First-principles data

DFT-LDA gives a neutral vacancy on the Al sublattice (VAl) in cubic AlN2Ti6Tl (space group Fm-3m) (40-atom supercell, elemental reference states) (remark: doubtful: it includes the strain energy of another functional's geometry) an E_f of 3.0 eV. DFT (PBEsol) predicts that M'-type lutetium tantalate has a mean atomic volume of 12 Å3/atom. As measured, LuTaO4 (P2/c) has a volume of 11.92 Å³/atom (diffraction). SevenNet-0 (machine-learned potential) gives a neutral Ca vacancy in Ca2NF (space group R-3m) (28-atom cell, from the pure elements) an E_f of 4.1 eV. WC gives a neutral vacancy on the Zn sublattice (VZn) in rhombohedral MgO2Zn (space group R-3m) (supercell size: 28 atoms) (remark: doubtful: the moment doesn't fit the electron count, so bands are partly filled on this k-mesh) a calculated width of the largest electronic gap close to EF of 2.892 eV and a calculated energy separation between the highest filled and lowest empty states of 0.000 eV. Measurements on MgO2Zn (alloy, P63mc) find a band gap of 4.5 eV (film). DFT-LDA predicts that orthorhombic NbO4Ti(100) (space group Imm2) (film thickness 7.8 Å) (remark: doubtful: the average over energy may be far from the value at the Fermi level itself, and can even change the other way) has a density of states within about 0.2 eV of the Fermi energy of 0.577 states/eV per atom. DFT-LDA gives cubic AlCuNi(110) (space group F-43m) (film thickness 9.9 Å) an E_vac − EF of 4.6 eV. DFT (PBE) predicts that hexagonal C2HfSi(11-20) (space group P63mc) (film thickness 5.0 Å) has a mean distance to the closest neighbouring atom of 1.917 angstrom, a film thickness (nucleus to nucleus) of 3.506 angstrom and a separation of the closest pair of atoms of 1.790 angstrom. DFT (PBE) gives a neutral P vacancy in MgSnP2 (space group I-42d) (32-atom cell, from the pure elements) an E_f of 1.8 eV.